Computed values

## cubic intermetallic Fe3Sn in Fm-3m
DFT (PBEsol) results
c12: 160.7 GPa
c44: 110.3 GPa
maximum local spin moment: 2.554 μB
ν_VRH: 0.368
expt.: Fe3Sn (D0_19, P63/mmc): ordered moment = 2.27 μB (for Fe, 77 K)

## ordered AlTe0.25Se0.5S0.25, sheet, both in-plane lattice constants changed by +1.5%
CHGNet 0.3.0+D3(BJ) (machine-learned potential) results
avg. in-plane σ_2D (tension > 0): 1.198 N/m

## scheelite lanthanum niobate
r2SCAN+D3(BJ)-ATM results
mean atomic volume: 14.0 A^3/atom
expt.: LaNbO4 (C2/c): volume = 13.95 Å³/atom (diffraction)

## cubic iron in Fm-3m
LAK results
remark: doubtful
electronic DOS g(E_F): 1.675 states/eV per atom
average Fermi velocity: 3.606 10⁵ m/s

## ordered Mo0.25W0.75S0.5Se1.5, sheet
PW91 results
remark: doubtful
conduction band minimum below the vacuum level: 3.89 eV

## Li2VSe2 in P-4m2, +6.75% shear strain between [001] and [100]
r2SCAN meta-GGA results
density of electronic states g(E) within roughly 0.2 eV on either side of the Fermi level: 0.291 states/eV per atom
spin polarisation of the electronic states near the Fermi level: 99.90 %
maximum local spin moment: 2.573 μB

## V4CP2 in P-62m
DFT (PBE) results
density of electronic states g(E) within roughly 0.4 eV on either side of the Fermi level: 0.655 states/eV per atom

## hexagonal lithium monoarsenide in P6_3/mmc
DFT (PBEsol) results
remark: doubtful
density of electronic states g(E) within roughly 0.2 eV on either side of the Fermi level: 0.365 states/eV per atom